Simulation summary

1. monoclinic ZnGeN₂ (space group P2₁/c), ε = +2% along [100], all other strain components zero: HSE06@PBE calculated band gap 2.66 eV; vs observed: unstrained ZnGeN2 (orthorhombic, Pna21): band gap = 3.3 eV
2. baddeleyite-type HfO₂: GW (G0W0@PBE) calculated band gap 5.62 eV; vs observed: band gap = 5.8 eV (monoclinic)
3. trigonal WPtSe₄ (space group P3m1): DFT (r2SCAN) calculated band gap 0.00 eV
4. AgCuPdSn (space group Pm), -2.4% biaxial strain in the (100) plane: DFT (PBEsol) calculated band gap 0.00 eV
5. trigonal Cd₂Zn₂S₃Se (space group P3m1): DFT (PBE) calculated band gap 0.86 eV
6. tetragonal PF₄I (space group P4/nmm): PBE+D3(BJ) calculated band gap 1.94 eV
7. cubic Cs₂HgSe (space group Fm3̄m), with the lattice vectors of Cs₂HgTe: DFT (r2SCAN) calculated band gap 1.94 eV
8. monoclinic Li₂IrO₃ (space group C2/m), uniaxial strain ε = +3% along [001]: DFT (r2SCAN) calculated band gap 0.54 eV
9. GaN: PBE0@PBE calculated band gap 3.57 eV; vs observed: band gap = 3.44 eV (wurtzite, 300 K)
10. rhombohedral AlBiFe₂O₆ (space group R3), uniaxial strain ε = +3% along [0001]: RPBE calculated band gap 0.57 eV
11. CaCd2As2 (space group P-3m1), -0.5% biaxial strain in the (0001) plane: HSE06@PBE calculated band gap 0.83 eV
12. orthorhombic LaLuO₃ (space group Pnma): HSE06@PBE (remark: doubtful) calculated band gap 7.55 eV; vs observed: optical gap = 5.6 eV (at an unstated temperature, on a single crystal)
13. monoclinic Zr₃SiO₈ (space group C2/m): GW (G0W0@PBE) calculated band gap 3.98 eV
14. TaWMo2S8 (space group Pmm2), -0.8% uniaxial strain along [001]: GFN1-xTB (tight binding) calculated band gap 0.00 eV
15. orthorhombic ZrGe₂SiO₈ (space group Cmmm), (001) plane strained biaxially by +0.8%: revPBE calculated band gap 1.48 eV
16. HfWO4 (space group Cmmm), -1% biaxial strain in the (001) plane: DFT (r2SCAN) calculated band gap 0.00 eV
17. orthorhombic Zr₃NbN₄ (space group Imma): optB88-vdW calculated band gap 0.00 eV
18. trigonal Ga₂TeSe (space group P3̄m1): hybrid DFT (HSE06) calculated band gap 1.13 eV; vs observed: GaTe0.5Se0.5 (alloy, monoclinic, C2/m): band gap = 1.8 eV (nanostructure, photoluminescence)
19. tetragonal InGa₃Al₂P₆ (space group P4̄m2), biaxially strained by -3% in the (110) plane, cell otherwise fixed: rSCAN calculated band gap 1.49 eV
20. FeB-type TiSi (space group Pnma), +1% uniaxial strain along [100]: DFT (PBEsol) calculated band gap 0.00 eV; vs observed: unstrained TiSi (Pnma): band gap = 0 eV (metallic, no gap)
21. rhombohedral Ag₂TaNbO₆ (space group R3̄): HSE06@PBE calculated band gap 3.52 eV
22. epsilon-Fe, +3.38% [11̄00]/[112̄0] shear strain: DFT (PBE) calculated band gap 0.00 eV; vs observed: unstrained Fe (Im-3m): band gap = 0 eV (a metal, no gap)
23. ScInO3 (space group R32), +1.6% uniaxial strain along [11-20], other dimensions held: DFT (PBEsol) calculated band gap 2.72 eV
24. tetragonal Pb₂ScNbO₆ (space group P4/mmm), with the lattice vectors of Ba₂ScNbO₆: DFT (r2SCAN) calculated band gap 1.89 eV; vs observed: unstrained Pb2ScNbO6 (alloy, Pm-3m): band gap = 3.2 eV (optical absorption edge)
25. hexagonal CoSe (space group P6₃/mmc), 4 GPa: PW91 calculated band gap 0.00 eV
26. zeta-Nb₂O₅: BLYP calculated band gap 2.65 eV; vs observed: Nb2O5 (phase not stated): band gap = 3.49 eV (approximate)
27. trigonal Sc₂InGaO₆ (space group P3̄m1), uniaxial strain ε = -0.75% along [0001]: WC calculated band gap 1.89 eV
28. rhombohedral CuBiC₂O₆ (space group R3̄): GW (G0W0@PBE) calculated band gap 1.99 eV
29. tetragonal Ni₂PCl (space group P4̄m2), (001) plane strained biaxially by +3%: DFT (r2SCAN) calculated band gap 0.00 eV
30. tetragonal Mg₂SnSiN₄ (space group I4̄), biaxially strained by +1.5% in the (100) plane, cell otherwise fixed: DFT (PBE) calculated band gap 1.84 eV
31. Tl3AsSe3 (space group R3m), +2.25% shear strain between [1-100] and [11-20]: PBE0@PBE calculated band gap 1.61 eV; vs observed: unstrained Tl3AsSe3 (R3m): band gap = 1.3 eV
32. hexagonal SrFBr (space group P6₃/mmc): hybrid DFT (HSE06) calculated band gap 6.31 eV